Calculated properties

Au8CuGe2 [C2/m], neutral N interstitial, 33-atom cell; r²SCAN+SOC; DOS within ~0.4 eV of E_F: 0.300 states/eV per atom
CuYS2 [P2_12_12_1], (001)-oriented surface, 6.2 Å film; PET-OMat-S (machine-learned potential); specific surface energy: 0.42 J/m2
W6Ta5Ti [C2/m], neutral W monovacancy (next to 6 Ta and 2 Ti), 24-atom cell, from the pure elements; DFT (r2SCAN); formation energy: 3.17 eV
NiPtSr2O6 [R-3], neutral Sr monovacancy, 40-atom cell; hybrid DFT (HSE06); calculated largest eigenvalue gap in the neighborhood of the Fermi level: 0.543 eV; calculated energy gap between occupied and unoccupied states: 0.000 eV
Na2AcYS4 [P2/m], P substituting for S (next to 2 Ac, 3 Na and 1 Y), 1 in 16; r²SCAN+D3(BJ)-ATM (remark: doubtful: differences from other cells or methods may come from unequal k-meshes, smearings or other settings); largest local magnetic moment (spin contribution): 0.592 μ_B
ordered Pb2CdS1.5Se1.5 [C2/m]; r²SCAN+rVV10+SOC (remark: doubtful: it includes the strain energy of another functional's geometry); E_f: -0.61 eV per atom
In2Pt9W [P4/mmm], substitutional Pd impurity at the Pt site (site 3 of 4), 1 in 18; DFT (r2SCAN); DOS within ~0.4 eV of E_F: 0.485 states/eV per atom
TaNbP2 [Pc], (010) surface, 9.4 Å film; MACE-MPA-0 (machine-learned potential); specific surface energy: 1.99 J/m2
Ti9ZnIn2 [P4/mmm], neutral O interstitial, 24-atom cell, from the pure elements; hybrid DFT (HSE06) (remark: doubtful: it includes the strain energy of another functional's geometry); formation energy: -5.86 eV
Ca3N2 [P-3m1], (11-20)-oriented surface, 7.7 Å film; DFT (r2SCAN); electron affinity (EA): 1.91 eV
MgScIrNi [F-43m]; DFT (r2SCAN); cell volume per atom: 15.2 A^3/atom
SnCdPbTe3 [Imm2], (010)-oriented surface, 6.3 Å film; BEEF-vdW (remark: doubtful: it includes the strain energy of another functional's geometry); specific surface energy: 0.17 J/m2
Sr2RaS3 [P-3m1]; PET-MAD-S 1.6 (machine-learned potential); single-crystal elastic constant C44: 38.22 GPa; polycrystalline Poisson's ratio ν (Hill average): 0.258; polycrystalline longitudinal sound velocity: 4.465 km s⁻¹; polycrystalline transverse sound velocity: 2.549 km s⁻¹; Debye characteristic temperature from elastic data: 270.9 K
In5AlSb6 [P31m]; DFT (LDA) (remark: doubtful: it includes the strain energy of another functional's geometry); formation energy referenced to the P63mc phases of InSb and AlSb: 1.226 meV atom⁻¹
GaInO3 II, substitutional Lu impurity at the In site, 1 in 6; hybrid DFT (HSE06); lattice parameter along the a axis: 3.336 Å; cell parameter along the c axis: 12.00 Å; mean dopant–neighbour distance over the 6 closest atoms: 2.238 Å; lattice volume change on a per-atom basis: 0.750 %
YSiTe3, freestanding sheet; DFT (r2SCAN); calculated largest eigenvalue gap in the neighborhood of the Fermi level: 1.354 eV; calculated energy gap between occupied and unoccupied states: 1.354 eV
Pt3Fe [P4/mmm], substitutional Hf impurity at the Fe site, 1 in 8; r²SCAN+rVV10; energy of substitution: -3.35 eV
FeSi-type RuSi, substitutional S impurity at the Ru site, 1 in 16; SCAN+rVV10 (remark: doubtful: it includes the strain energy of another functional's geometry); energy of substitution: 3.80 eV
Fe2ZrSr3O9 [P-3m1], neutral Fe monovacancy, 45-atom cell; HSE12s; net spin magnetization integrated over the cell: 16 μ_B; largest local magnetic moment (spin contribution): 3.514 μ_B
1T-NbS2 [P-3m1], substitutional C impurity at the S site, 5.56% C; vdW-DF3-opt2; DOS within ~0.4 eV of E_F: 0.498 states/eV per atom
β-WB [Cmcm], V substituting for W, 1 in 14; hybrid DFT (HSE06); DOS within ~0.4 eV of E_F: 0.307 states/eV per atom
Be13AsTe12 [P-1], middle pair; r²SCAN+D3(BJ); minimum As–As separation: 5.564 Å
Ni2PtPdSi2 [P2_1/m]; DFT (r2SCAN); cell volume per atom: 12.6 A^3/atom
CoZrSi [Pnma], (001)-oriented surface, 14.1 Å film; DFT-PBEsol; specific surface energy: 2.79 J/m2
ZnAg2SiO4 [Pc]; DFT (r2SCAN); lattice parameter along the a axis: 5.474 Å; unit-cell edge length b: 5.447 Å; cell parameter along the c axis: 8.783 Å; lattice angle β of the conventional cell: 127.6 deg [experiment: a = 5.42 Å (powder X-ray diffraction, on the paper's own axes)]
TiWTa2C4 [I-4m2], (100)-oriented surface, 11.0 Å film; PET-MAD-S 1.6 (machine-learned potential); specific surface energy: 1.34 J/m2
Au4Si [I-42m]; hybrid DFT (HSE06); DOS within ~0.2 eV of E_F: 0.085 states/eV per atom
SrRh2Bi2 [P21/m], (100) surface, 9.6 Å film; hybrid DFT (HSE06); calculated E_g: 0.00 eV
TiO [P-62m], Ru substituting for Ti (6-fold site), 1 in 18; DFT-PBEsol; energy of substitution: 5.20 eV
NiRu4Si5 [C2/m], (100)-oriented surface, 17.6 Å film; DFT (LDA); DOS within ~0.2 eV of E_F: 0.459 states/eV per atom
InRuZrSc [P4mm], (110)-oriented surface, 9.1 Å film; DFT (LDA) (remark: doubtful: it includes the strain energy of another functional's geometry); specific surface energy: 1.75 J/m2
Zn3SSe2 [Cm]; DD-r²SCANH; calculated largest eigenvalue gap in the neighborhood of the Fermi level: 3.079 eV; calculated energy gap between occupied and unoccupied states: 3.079 eV